Task: estimate the PET-OMat-S (machine-learned potential) result for tetragonal RhPdYGe₂ (I4̄m2, No. 119) (remark: without LO-TO splitting).
Answer: maximum zone-center phonon frequency (no LO-TO splitting) 255 cm⁻¹

In the lab, unstrained SiC (3-layer polytype, F-43m) shows a highest zone-centre phonon of 795 cm⁻¹ (Raman).
Q: What does PBEsol give for 21R-SiC (uniaxially strained by +3.6% along [11̄00], zero transverse strain) (remark: without LO-TO splitting)?
A: The maximum zone-center phonon frequency (no LO-TO splitting) is 916 cm⁻¹.

Q: What does Stillinger-Weber (force field) give for orthorhombic Hg₄Se₃S (Amm2, No. 38) (2 GPa) (remark: without LO-TO splitting)?
A: The maximum zone-center phonon frequency (no LO-TO splitting) is 355 cm⁻¹.

Q: What does PBEsol give for rhombohedral Ni₄W (R3̄m, No. 166) (same cell size and shape as WPd₄) (remark: without LO-TO splitting)?
A: The maximum zone-center phonon frequency (no LO-TO splitting) is 134 cm⁻¹.